Calculated properties

Formula; Space group; Functional; Result; measured
Ca6Sn2NSe; Fm-3m; r2SCAN+rVV10; DOS at EF 0.58 per eV per atom; -
Ti2P; P-62m; r2SCAN meta-GGA; bulk modulus K 166 GPa; -
YRhIr2Ga4; R-3m; r2SCAN meta-GGA; bulk modulus K 141 GPa; -
ScInF4; C2/c; r2SCAN + SOC; "SOC-induced valence-band spin splitting 0.00 meV; valence-band spin-splitting constant 0.00 eV Å; spin-orbit-induced spin splitting in the conduction band 0.00 meV; conduction-band spin-splitting coefficient α 0.00 eV Å"; -
La3Sn; Pm-3m; r2SCAN meta-GGA; "normalized volume derivative of the magnetic moment, (V/M)(dM/dV) 12.7; hydrostatic bulk modulus 41.6 GPa"; -
Ti2VPdN; P4/mmm; r2SCAN meta-GGA; "stiffness coefficient c11 379 GPa; stiffness coefficient c12 114 GPa; stiffness coefficient c13 98.8 GPa; stiffness coefficient c33 398 GPa; stiffness coefficient c44 78.0 GPa; stiffness coefficient c66 108 GPa"; -
β-Al2TiO5; -; r2SCAN meta-GGA; "3p orbital population per Al atom (occupied states) 0.6; Al 3p-band center vs. VBM (occupied states) -3.79 eV; 3d orbital population per Ti atom (occupied states) 1.9; Ti 3d-band center vs. VBM (occupied states) -3.27 eV; 2p orbital population per O atom (occupied states) 5.1; O 2p-band center vs. VBM (occupied states) -2.56 eV"; -
Zr3Cu2Au; P4mm; r2SCAN meta-GGA; interstitial electron count per f.u. 0.27; -
Nb2SnC MAX phase; P63/mmc; r2SCAN meta-GGA; "2p orbital population per C atom (occupied states) 3.2; occupied C 2p band center relative to the Fermi level -4.73 eV"; -
Ag8Zn; I4/mmm; r2SCAN meta-GGA; DOS at EF 0.27 per eV per atom; -
CaCu4Zn; F-43m; r2SCAN meta-GGA; "unscreened Drude plasma frequency ħω_p 5.43 eV; lowest plasmon energy ħω_pl 9.72 eV; quasi-static Q_LSPR (−ε1/ε2) at 633 nm 0.37; solar-weighted absorptance of an optically thick sample 33 %; light transmittance τv of a 10 nm layer 27 %; mean interband ε″ (800–2500 nm) 28"; -
Ti2Pd2Sn; Cmcm; r2SCAN meta-GGA; "Ti 3d partial density of states at the Fermi level per eV per Ti atom 0.80; Pd 4d partial density of states at the Fermi level per eV per Pd atom 0.18; Sn 5s partial density of states at the Fermi level per eV per Sn atom 0.023; Sn 5p partial density of states at the Fermi level per eV per Sn atom 0.28"; -
C14H18MgO; C2/c; HSE06 hybrid DFT; "computed direct gap Eg^dir 5.08 eV; computed band gap with SOC 5.01 eV"; -
Ba2Au15In2; R-3m; r2SCAN meta-GGA; "abs. cross section per particle volume (small sphere in water, 400–700 nm) 25 μm²/μm³; abs. cross section per particle volume (small sphere in water, 700–1350 nm) 4.1 μm²/μm³"; -
famatinite Cu3SbS4; I-42m; r2SCAN meta-GGA; "ε2^inter(0.5 eV) 15; ε2^inter(0.75 eV) 18; ε2^inter(1 eV) 11; ε2^inter(1.25 eV) 7.4; ε2^inter(1.5 eV) 5.2; ε2^inter(2 eV) 5.7"; -
Mg2PN3; Cmc2_1; HSE06 hybrid DFT; "computed direct gap Eg^dir 5.79 eV; computed band gap with SOC 5.07 eV"; optical gap 5.0 eV (at an unstated temperature, by diffuse reflectance spectroscopy)
MnRhPdSn; I-4m2; r2SCAN meta-GGA; ρ 10.1 g/cc; -
Sn4BiSbTe2; P2/m; r2SCAN+rVV10; "principal component of the electric field gradient at the bismuth site 6.25 ×10²¹ V/m²; ηQ(Bi) 0.34; absolute value of eQV_zz/h at the bismuth nucleus 63.7 MHz; highest Bi NQR frequency 10.5 MHz; principal component of the electric field gradient at the antimony site 3.13 ×10²¹ V/m²; ηQ(Sb) 0.46"; -
Ti2V5W5; P3m1; r2SCAN meta-GGA; net magnetization 0.33 μ_B/atom; -
PaAs2; P4/nmm; r2SCAN meta-GGA; "Re εr at 633 nm wavelength 13; Im(ε) at 633 nm 26"; -
Sc6ZnAl3; P21/m; r2SCAN meta-GGA; "dNN(Sc–Zn) 2.76 Å; dNN(Sc–Al) 2.86 Å"; -
Li2AgUBr8; P-1; r2SCAN+U; Br 4p-band center vs. VBM (occupied states) -2.15 eV; -
Ca2Ag4Zn3Ga; P-4m2; r2SCAN meta-GGA; ΔEf -0.21 eV per atom; -
Fe6Co2N; I4/mmm; r2SCAN meta-GGA; "3d orbital population per Fe atom (occupied states) 6.6; occupied Fe 3d band center relative to the Fermi level -3.11 eV; 3d orbital population per Co atom (occupied states) 7.7; occupied Co 3d band center relative to the Fermi level -2.83 eV; 2p orbital population per N atom (occupied states) 4.4; occupied N 2p band center relative to the Fermi level -6.72 eV"; -
Sc2PtAl; P4/mmm; r2SCAN meta-GGA; bulk modulus K 109 GPa; -
BaSrIn2Sn2; P63/mmc; r2SCAN meta-GGA; "principal component of the electric field gradient at the barium site 2.48 ×10²¹ V/m²; ηQ(Ba) 0.00; absolute value of eQV_zz/h at the barium nucleus 14.2 MHz; highest Ba NQR frequency 7.08 MHz; principal component of the electric field gradient at the strontium site 1.72 ×10²¹ V/m²; ηQ(Sr) 0.00"; -
C8H4Cl2N2; C2/c; r2SCAN+rVV10 shifted to the HSE06 gap; "optical absorption edge at 1 μm⁻¹ (direct transitions only) 3.52 eV; computed absorption onset relative to the band gap 0.12 eV; optical absorption edge at 10 μm⁻¹ (direct transitions only) 3.72 eV; direct absorption coefficient at 589 nm 0.00 per μm; theoretical maximum power conversion efficiency of a 0.5 μm thick solar cell from direct absorption 1.1 %"; -
MgNb2O6; C2/m; r2SCAN meta-GGA; energy separation between the two highest valence bands 0.08 eV; -
Rb; I4/mmm; r2SCAN meta-GGA; "abs. cross section per particle volume (small sphere in water, 400–700 nm) 36 μm²/μm³; abs. cross section per particle volume (small sphere in water, 700–1350 nm) 66 μm²/μm³"; -
Ca8Al2Ge; Immm; r2SCAN meta-GGA; magnetic moment at the Ge site -0.04 Bohr magnetons; -
CuS; P6_3mc; r2SCAN meta-GGA; "absolute value of eQV_zz/h at the sulfur nucleus 4.91 MHz; highest S NQR frequency 2.46 MHz"; -
LiNpF5; C2/c; HSE06 hybrid DFT; computed Eg 4.15 eV; -